δ-Y2S3 (P21/m); r2SCANh; formation energy: -2.44 eV per atom; vs expt.: formation enthalpy = -1180 kJ/mol (298 K)
K2Ce(PO4)2 (I41/amd, No. 141); DFT (PBE); formation energy: -2.57 eV per atom
Cs2Ag2TiS4 (P42/mcm, No. 132); revPBE+D3; volume: 27.0 Å^3/atom; vs expt.: volume = 27.35 Å³/atom (153 K, diffraction)
CoSb2O6 (cobalt(II) antimonate) (P42/mnm, No. 136); HSE06 hybrid DFT; calculated smallest direct band-gap energy E_g,dir: 1.99 eV; vs expt.: optical gap = 1.82 eV (powder, UV-visible spectroscopy)
pyrite-type manganese disulphide; r2SCAN meta-GGA; lattice parameter a: 6.062 Å; vs expt.: a = 6.101 Å (pyrite, 301 K, X-ray diffraction)
KSbSe2 (P-1); DFT (PBEsol); lattice parameter a: 6.427 Å; cell parameter along the b axis: 6.366 Å; interaxial angle alpha: 98.47 deg; unit-cell angle β: 99.76 deg; lattice angle γ: 102.01 deg
zircon (ZrSiO4); DFT (PBE); rigidity modulus μ of the isotropic aggregate: 96.8 GPa; isotropic modulus of elasticity E: 251 GPa; isotropic Poisson ratio ν: 0.295; second-order elastic constant C11: 370 GPa; second-order elastic constant C12: 58.4 GPa; second-order elastic constant C13: 143 GPa; vs expt.: shear modulus = 109.3 GPa (single crystal, 295 K, Voigt-Reuss-Hill average of measured adiabatic elastic constants), Young's modulus = 195 GPa (zircon, 298 K), Poisson's ratio = 0.25 (zircon, 298 K), C11 = 423.7 GPa (ultrasonic pulse superposition and phase comparison), C12 = 70.3 GPa (zircon, single crystal, set iii of three), C13 = 150.2 GPa (zircon)
TbMnO3 (terbium manganite) (Pnma, No. 62); HSE06+D3; lattice parameter a: 5.817 Å; cell parameter along the b axis: 7.302 Å; unit cell dimension c: 5.237 Å; vs expt.: a = 5.3, b = 5.853, c = 7.399 Å (orthorhombic perovskite, single crystal, Pbnm setting, single-crystal X-ray diffraction, on the paper's own axes)
chalcopyrite LiInTe2 (I-42d), on the r2SCAN+rVV10 structure; r2SCANh; calculated smallest direct band-gap energy E_g,dir: 2.45 eV; vs expt.: band gap = 1.5 eV (tetragonal, direct)
LiMnPO4 (lithium manganese(II) phosphate) (Pnma, No. 62); r2SCAN+rVV10 (remark: in its own antiferromagnetic order); net spin moment: 0.00 μB per atom
Cr (elemental chromium) (Im-3m, No. 229); optB88-vdW (remark: in its own antiferromagnetic order); net spin moment: 0.00 μB per atom
ErCl3 (erbium trichloride) (C2/m, No. 12); HSE06+D3; volume: 28.5 Å^3/atom
normal spinel magnesium aluminium oxide; r2SCAN+D3; rigidity modulus μ of the isotropic aggregate: 107 GPa; isotropic modulus of elasticity E: 274 GPa; isotropic Poisson ratio ν: 0.276; second-order elastic constant C11: 287 GPa; second-order elastic constant C12: 163 GPa; second-order elastic constant C13: 163 GPa; vs expt.: shear modulus = 108.5 GPa (cubic), Young's modulus = 238 GPa (spinel, ceramic, 5% porosity), Poisson's ratio = 0.26 (spinel, ceramic, Raytran spinel), C11 = 282 GPa (single crystal), C12 = 153.72 GPa (spinel, single crystal, 298 K)
MgB4 (magnesium tetraboride) (Pnma, No. 62); BLYP; calculated electronic band gap: 0.36 eV
zinc-blende mercury(II) selenide (F-43m, No. 216); revPBE; bulk modulus B: 38 GPa; vs expt.: bulk modulus = 50 GPa (zincblende)
ThOTe (thorium oxide telluride) (P4/nmm, No. 129), on the r2SCAN structure; B3LYP (remark: it relaxed far from the starting structure); calculated smallest direct band-gap energy E_g,dir: 1.96 eV; vs expt.: optical gap = 1.45 eV (at an unstated temperature, by optical absorption, on a single crystal)